Simulation summary

Q: What does GGA-PBEsol give for hexagonal La2O3?
A: The volume is 16 Å³/atom.
When La2O3 (Ia-3) is measured, the volume is 18.62 Å³/atom (diffraction).